Calculated properties

Within r2SCAN meta-GGA, the (110) surface of LiRuZnSb (space group F-43m) (remark: on (110), nearest to Ru) is found to have an activation barrier Ea for dissociative adsorption of H2(g) calculated with the r2SCAN functional of 0.15 eV.

Within HSE06 hybrid DFT, Na3LiW2Mo4Se8 (space group P-1) is found to have a calculated Eg of 1.79 eV.

Be4SSe3 (space group P63mc) was studied in HSE06 hybrid DFT, where its cell volume per atom equals 16.3 Å3/atom.

A H interstitial defect (H_i) in CaMgPbTe3 (space group P3m1) was studied in r2SCAN, against HSE06's band edges, where its donor CTL below the CB minimum equals 0.97 eV, its acceptor level position above Ev equals 0.64 eV, its min(ET − EV, EC − ET) for the deepest defect level equals 0.64 eV and its formation energy of H_i⁺ at the VBM relative to H2 gas equals 1.34 eV.

Within r2SCANh, AlGa15HfO40Sn7 (space group P1) is found to have a theoretical density of 5.95 g/cm^3 and a formation energy with respect to competing phases of 93 meV atom⁻¹.

Within r2SCAN meta-GGA, an O interstitial defect (O_i) in Nb3Te (space group Pm-3n) is found to have a Δμ_tot of the cell upon incorporation of a single O atom of 0.00 μB.

Within HSE06 hybrid DFT, CaO5ReTl (space group Cmcm) is found to have a calculated smallest valence-to-conduction band separation at the same k-point of 3.18 eV.

Within r2SCAN meta-GGA, Co2KP2 (space group I4/mmm) is found to have a bulk modulus K of 63 GPa.

the MgN2W(10-11) surface (space group P63/mmc) was studied in r2SCAN+rVV10, where its surface energy σ equals 3.39 J m-2.

Within r2SCAN+rVV10, Ga6InNbSb8 (space group F-43m) is found to have a net magnetization of 0.00 Bohr magnetons per atom.

The (100) surface of PtN2 (space group Pa-3) was studied in r2SCAN+rVV10 (remark: a learned potential puts a cut that couldn't be used 0.27 J/m² lower), where its electron affinity (semilocal DFT) equals 3.98 eV and its ionization potential (semilocal DFT) equals 5.72 eV.

Bi2NZr2 (space group P-3m1) was studied in r2SCAN meta-GGA, where its net magnetization equals 0.00 Bohr magnetons per atom.

B8HfHo2Sc (space group P6/mmm) was studied in DFT (PBEsol), where its shear modulus equals 198 GPa and its modulus of elasticity equals 448 GPa.

Within r2SCAN meta-GGA, Na2BeSiSe4 (space group I-42m) is found to have a cell volume per atom of 21.5 Å3/atom.

Within r2SCAN meta-GGA, BiGdGe26Si26 (space group R3m) is found to have an E_f of 0.05 eV per atom.

the CTi3(10-12) surface (space group P-3m1) was studied in r2SCAN meta-GGA, where its surface energy σ equals 2.17 J m-2.

Ag15CdEuIn15S16Se16 (space group P1) was studied in r2SCAN+rVV10, where its cell volume per atom equals 26.1 Å3/atom.

CdCoS2 (space group Pna21) was studied in r2SCAN+rVV10, where its formation energy with respect to competing phases equals 26 meV atom⁻¹.

Within r2SCAN meta-GGA, Mg7MnGa8Al8O32 (space group C2) is found to have a cell volume per atom of 9.7 Å3/atom.

Within r2SCAN+rVV10, Cu6BC5N2 (space group P3m1) is found to have a largest atomic magnetic moment of 0.10 μB, a magnetic polarization J of 0.02 T, an abs(P(EF)) of 20 % and an energy by which FM order is favored over the best competing order of 11 meV per magnetic atom.

B2RhRu (space group P-6m2) was studied in r2SCAN meta-GGA, where its theoretical density equals 9.24 g/cm^3, its formation energy with respect to competing phases equals 80 meV atom⁻¹, its E_coh equals 6.32 eV per atom and its D(EF) equals 0.54 per eV per atom.

Within r2SCANh, BiRhHf14Ti8O48 (space group Cmm2) is found to have a net magnetization of 0.00 Bohr magnetons per atom.

Sc3BO2 (space group P63/mmc) was studied in r2SCAN meta-GGA, where its cell volume per atom equals 12.3 Å3/atom.

BW2 (space group P3221) (pH: 7) was studied in a Pourbaix diagram (r2SCAN, with tabulated energies of ions and oxides), where its Gibbs free energy relative to the stable Pourbaix phases at 0 V and pH 7 equals 1.30 eV per atom, its dissolved plus gaseous atom fraction on an O- and H-free basis (pH = 7, E = 0 V) equals 100 % and its PBR based on oxygen-containing solid products (pH 7, 0 V) equals 0.0.